trigonal Al3As4Ga in P3m1; DD-r2SCANH with spin-orbit coupling; computed band gap: 2.18 eV [experiment: Ga0.25Al0.75As (alloy, F-43m): band gap = 2.0 eV (300 K, indirect, Schottky barrier photoresponse)]
monoclinic CuPdPt(10-2) surface in P2/m; RPBE; RPBE ΔE_ads(*O): 1.12 eV; ΔE_ads(OH) at the RPBE level: 0.35 eV; difference in adsorption energy (O minus OH) calculated with the RPBE functional: 0.77 eV
monoclinic MgO8Sb2Zr in P2; r2SCAN; crystallographic density D_x: 5.80 g/cm3; E_compound − E_competing phases: 40 meV atom⁻¹; cohesive energy: 5.30 eV per atom
Al2O3: the α-Al2O3(0001) surface with 2 Al and 2 F added, and 1 O removed, structure 03a7c4; PBEsol; energy referenced to the starting point: 0.23 eV
triclinic Bi4Cl7O4Y(001) surface in P-1; r2SCAN+rVV10; E_vac − E_VBM (semilocal DFT): 7.83 eV; CBM depth below vacuum (semi-local functional): 4.41 eV
orthorhombic CCo2SiZr in Cmcm; r2SCAN; E_compound − E_competing phases: 46 meV atom⁻¹; DOS at E_F: 0.29 per eV per atom
tetragonal CaCuLaO4 in I4mm; r2SCAN; crystallographic density D_x: 5.82 g/cm3; cohesive energy: 5.54 eV per atom
orthorhombic germanium monosulfide(010) surface in Pca21; r2SCAN+rVV10; E_vac − E_VBM (semilocal DFT): 4.78 eV; CBM depth below vacuum (semi-local functional): 3.93 eV [experiment: GeS (Pnma): electron affinity = 4.11 eV (photoemission ionisation energy minus band gap); GeS (orthorhombic layered, Pnma): ionisation energy = 5.74 eV (XPS)]
rhombohedral Cu3Pt5Zn2 in R-3m; r2SCAN; cell volume per atom: 13.6 A^3/atom
tetragonal Cs2GeI4(001) surface in I4/mmm; optB86b-vdW; E_surf: 0.14 J m-2
kyawthuite (bismuth antimonate); r2SCAN; r2SCAN electronic dielectric constant: 4.95
monoclinic BaNaP7 in P21/m; r2SCAN+rVV10; E_f: -0.52 eV per atom
BaSn2 in P-3m1; PBE; crystallographic density D_x: 5.69 g/cm3; E_compound − E_competing phases: -14 meV atom⁻¹; cohesive energy: 3.34 eV per atom; DOS at E_F: 0.05 per eV per atom
trigonal Cd2Cl2O(0001) surface in P-3m1; HSE06, with the vacuum from r2SCAN+rVV10; E_vac − E_VBM (HSE06): 8.50 eV; HSE06 electron affinity: 5.98 eV
orthorhombic I2OTh in Cmcm; r2SCAN+rVV10; cell volume per atom: 33.6 A^3/atom
tetragonal Ag2Se4W in I-42m; vdW-DF-cx; net magnetization: 0.00 Bohr magnetons per atom